[r2SCAN] LaGaSi (P-6m2): net magnetic moment = 0.0 μB/atom
[r²SCAN+rVV10] cubic KPtAs (P2_13): volume = 25 Å³/atom
[r2SCAN] hexagonal NaPbSn (P-6m2): net magnetic moment = 0.0 μB/atom
[isotropic Eliashberg theory in PBEsol] rhombohedral Rh3InPbSe2 (R-3m): superconducting temperature by isotropic Eliashberg theory = 0.0 K
[r2SCAN] Ac3AlS6 (Cmc21): volume = 29 Å³/atom
[r2SCAN] cubic KBaCoH6 (F-43m): density = 3.36 g/cm³, energy above competing phases = -49 meV/atom, cohesive energy = 2.88 eV/atom
[a learned potential, which relaxed it where DFT didn't] monoclinic GeSb2O5 (Cc): volume, as a learned potential alone relaxes it = 14.42 Å³ per atom, formation energy, as a learned potential alone relaxes it = -1.631 eV per atom, energy above rivals, as a learned potential alone relaxes it = 51 meV per atom
[r²SCAN+D3] (HF)3(NF3) (P1): formation energy = -1.2 eV/atom
[an independent-particle absorption spectrum (r²SCAN, shifted to HSE06's gap)] rhombohedral KBOC (K3B6O10Cl) (R3m), gap: HSE06, wavelength: 532, thickness: 500: Abbe number = 72.3
[HSE06] rhombohedral Ba2La2ZnW2O12 (R-3): theoretical band gap = 4.8 eV; vs measured: band gap 3.75 eV (powder, diffuse reflectance)
[r2SCAN] tetragonal AcBiSe (I4/mmm): volume = 32 Å³/atom
[HSE06] orthorhombic beryllia (BeO) (Pbam): theoretical band gap = 9.3 eV; vs measured: BeO (P63mc): band gap 10.5 eV
[r²SCAN+rVV10 with independent particles and r²SCAN+rVV10's gap] tetragonal Rb2AuF (I4/mcm): electronic permittivity by independent particles = 4.64, spread of the onset of absorption between polarisations = 1.74 eV
[r2SCAN] orthorhombic Be2AlB4 (Immm): formation energy = 0.0 eV/atom
[r²SCAN+rVV10] tetragonal NaCaBe2As4 (P4mm): net magnetic moment = 0.0 μB/atom
[r²SCAN, of the electrons alone, at long wavelengths] cubic LiVIrGa (F-43m): birefringence = 0.000, refractive index = 5.540